DFT results

Calculations on NiMn₂Rb₃F₉ (P6₃/mmc, No. 194) with PBE+U yield an atomic volume of 15.9 Å³ per atom.

With SevenNet-l3i5 (machine-learned potential), we obtain for fluorite ThO₂ an atomic volume of 14.8 Å³ per atom. In the lab, it shows a volume of 14.57 Å³/atom (diffraction).

Calculations on HgCdMgSe₃ (P3m1, No. 156) with DFT-PBEsol yield an atomic volume of 27.7 Å³ per atom.

Calculations on Pb₂Mg₂Ba (P4/nmm, No. 129) (-0.75% biaxial strain in the (001) plane) with DFT-PBEsol yield an atomic volume of 29.5 Å³ per atom. In experiments on unstrained Pb2Mg2Ba (P4/nmm), the volume is 30.27 Å³/atom (diffraction).

With DFT-PBEsol, we obtain for Pb3PSb (P2) (P2 order) an atomic volume of 33.9 Å³ per atom.

With DFT-PBEsol, we obtain for PtAgCu4 (Pm) (+1% biaxial strain in the (001) plane) an atomic volume of 13.1 Å³ per atom.

With DFT-PBE, we obtain for Sn₂Co₃Ag₃ (R3m, No. 160) (spins alternating (10-10) planes) an atomic volume of 15.9 Å³ per atom.

With GFN1-xTB (tight binding), we obtain for Al₃GaAs₄ (Pmm2, No. 25) an atomic volume of 22.2 Å³ per atom.

Calculations on D019 GaTi₃ with DFT-PBEsol yield an atomic volume of 15.8 Å³ per atom. In experiments on it, the volume is 16.54 Å³/atom (diffraction).

Calculations on Al₂GaIn₂N₅ (R3m, No. 160) with PET-OMAD-S (machine-learned potential) yield an atomic volume of 12.6 Å³ per atom.

Calculations on CuS (P42/mmc) (-3% uniaxial strain along [110]) with PBE+D4 yield an atomic volume of 17.7 Å³ per atom. In the lab, unstrained CuS (P63/mmc) shows a volume of 17.01 Å³/atom (diffraction).

Calculations on Ti₃TaSi₄ (Pmmm, No. 47) (+1% biaxial strain in the (100) plane) with DFT-PBEsol yield an atomic volume of 14.8 Å³ per atom.

Calculations on Ga₅Ag₃ (Amm2, No. 38) with DFT-PBEsol yield an atomic volume of 16.9 Å³ per atom.

With r²SCAN+rVV10, we obtain for FeCoB2 (P21/m) (+3% uniaxial strain along [100]) (remark: doubtful) an atomic volume of 7.9 Å³ per atom.

With r²SCAN+D3(BJ), we obtain for WMoS4 (C2/m) (at 3 GPa) an atomic volume of 17.0 Å³ per atom.

Calculations on GaLaO₃ (I4/mcm, No. 140) with vdW-DF yield an atomic volume of 12.6 Å³ per atom. When GaLaO3 (Pnma) is measured, the volume is 11.78 Å³/atom (diffraction).